* HfY<sub>3</sub>Mg<sub>2</sub> (No. 123): DFT (r2SCAN) ΔH<sub>f</sub> -0.01 eV atom⁻¹
* CsCl-type LiPd: DFT (PBEsol) volume per atom 12.7 Å³/atom [experiment: volume 13.31 Å³/atom (diffraction)]
* BiAg<sub>3</sub> (No. 59): DFT (PBEsol) transverse wave speed c<sub>T</sub> in a polycrystalline solid 1.273 km s⁻¹, θ<sub>D</sub> from the mean sound velocity 158.6 K
* Au<sub>2</sub>ZnPt (No. 139): PET-OMAD-S (machine-learned potential) θ<sub>D</sub> from the mean sound velocity 202.7 K
* CuAu-ordered AlGaN<sub>2</sub>, +2.25% shear strain between [100] and [001]: hybrid DFT (HSE06) calculated lowest direct band-gap energy E<sub>dir</sub> 4.144 eV
* SnCa<sub>2</sub>O<sub>4</sub> (No. 74): DFT (PBEsol) minimum optical phonon frequency ω<sub>min</sub> at the Γ point (imaginary modes negative) 109.6 cm^-1, average lattice thermal conductivity at 300 K 11.76 W/(m K), mean κ<sub>lat</sub> of the monoisotopic crystal at T = 300 K 11.92 W/(m K)
* MgBaOS (No. 186): DD-RSH-CAM calculated lowest direct band-gap energy E<sub>dir</sub> 5.783 eV
* Li2TlNO4 (I-42m): DFT (r2SCAN) (remark: doubtful) hole effective mass m<sub>h</sub>* harmonically averaged over directions 0.687 m_e
* WC-type RuB: hybrid DFT (HSE06) electronic density of states near the Fermi level (within about 0.2 eV) 0.209 states/eV per atom, average Fermi velocity 8.489 10⁵ m/s
* Zn<sub>3</sub>Pd<sub>2</sub>Mg (No. 191): HSEsol B<sub>0</sub> 111 GPa
* HfAuIn (F-43m): optB86b-vdW m<sub>e</sub>* 0.30 m_e
* CaBiSbTiO<sub>6</sub> (No. 146): r²SCAN+D3(BJ)-ATM ΔH<sub>f</sub> -2.30 eV atom⁻¹